[AM05] orthorhombic PbSi5C4Ge2 (#25) (remark: doubtful: it includes the strain energy of another functional's geometry): formation energy = 0.4 eV/atom
[PET-OMAD-S (machine-learned potential)] orthorhombic Sn (#74), -4.5% biaxial strain in the (001) plane (remark: doubtful): energy difference ΔE with respect to the unstrained lattice = 42.86 meV per atom, mean in-plane stress (negative in compression) = -5.899 GPa
[DFT-PBE] NbZr3O8 (I4/mmm): Voigt–Reuss–Hill shear modulus = 99.35 GPa, E_VRH = 262.1 GPa, elastic stiffness c11 = 493.6 GPa, elastic stiffness c12 = 118.0 GPa, elastic stiffness c13 = 114.0 GPa, elastic stiffness c33 = 495.8 GPa
[PET-OMat-S (machine-learned potential)] cubic Laves phase NbCr2, -1% biaxial strain in the (111) plane: energy difference ΔE with respect to the unstrained lattice = 2.345 meV per atom, mean in-plane stress (negative in compression) = -2.745 GPa
[PET-OMat-S (machine-learned potential)] orthorhombic VNiCu (#44): Voigt–Reuss–Hill shear modulus = 75.74 GPa, E_VRH = 199.2 GPa, νH = 0.315, polycrystalline longitudinal elastic wave velocity vl = 5.871 km/s, polycrystalline shear wave velocity = 3.052 km/s, Debye temperature ΘD from the average sound velocity = 446.8 K
[DFT-PBE] tetragonal Li4SrTe2Br2 (#123): formation energy = -1.3 eV/atom
[DFT-PBE] marcasite-type RuSb2, -1.2% biaxial strain in the (001) plane: lattice parameter along the a axis = 5.946 Å, unit-cell edge length b = 6.662 Å, c-axis length = 3.246 Å, crystal density = 8.900 g cm⁻³, average nearest-neighbor distance ⟨dNN⟩ = 2.620 Å, shortest Ru–neighbor distance in the first coordination shell = 2.620 Å [experimental value: RuSb2 (Pnnm): a = 5.951, b = 6.674, c = 3.179 Å (diffraction, on the paper's own axes); unstrained RuSb2 (loellingite, Pnnm): density = 9.063 g/cm³ (298 K)]
[HSE06@PBE] orthorhombic InAl2P3 (#25), +3% uniaxial strain along [010]: calculated Eg^dir = 2.058 eV
[DFT (LDA)] LiSbO2 (P3m1): hole effective mass (harmonic mean over directions) = 0.132 mₑ
[DFT (r2SCAN)] hexagonal AuAg (#187): formation energy = 0.0 eV/atom [experimental value: Ag0.5Au0.5 (alloy, Fm-3m): formation enthalpy = -0.95 kcal/mol (solid solution)]
[DFT-PBEsol] rhombohedral Li2SbNbO6 (#148), -2% uniaxial strain along [11-20]: volume per atom = 10 A^3/atom
[MACE-MPA-0 (machine-learned potential)] rhombohedral Ti4VCN4 (#160): B0 = 249 GPa
[GFN1-xTB (tight binding)] orthorhombic Ge4Si (#74), -0.75% biaxial strain in the (010) plane: volume per atom = 24 A^3/atom
[DFT-PBEsol] Au2Zn (Fd-3m): crystal density = 13.64 g cm⁻³, average nearest-neighbor distance ⟨dNN⟩ = 2.860 Å, lattice parameter along the a axis = 7.648 Å, average distance from the Zn site to its 16 nearest neighbors = 3.206 Å
[CHGNet 0.3.0 (machine-learned potential)] orthorhombic NbCd (#51), +0.5% biaxial strain in the (001) plane: volume per atom = 19 A^3/atom
[DFT (LDA)] monoclinic SnGeSi (#6) (remark: doubtful: it includes the strain energy of another functional's geometry): formation energy = 0.1 eV/atom